First-principles data

Crystal, Space group, System, Functional, Average volume per atom [Å^3/atom], experiment
KIF2, P63/mmc, -, r2SCAN, 25.8, -
HfMo3S5Te3, "P3m1, No. 156", -, rVV10, 22.0, -
ordered LaAlTe0.5Se1.5, "Pm, No. 6", -, optPBE-vdW, 26.5, -
InAl5N6, "R3, No. 146", -, r2SCAN, 11.2, -
Sc3Ni2Zn, P4/mmm, -1.2% biaxial strain in the (100) plane, BLYP, 16.9, -
beta-sodium azide, -, -, MS1, 14.6, -
GeS2 (germanium disulfide), "P63mc, No. 186", -, HSE06+D3(BJ), 18.7, GeS2 (I-42d): volume = 22.88 Å³/atom (diffraction)
antiperovskite Sc3InN, "Pm-3m, No. 221", -3% uniaxial strain along [111], LDA, 16.5, unstrained Sc3InN (Pm-3m): volume = 17.60 Å³/atom (diffraction)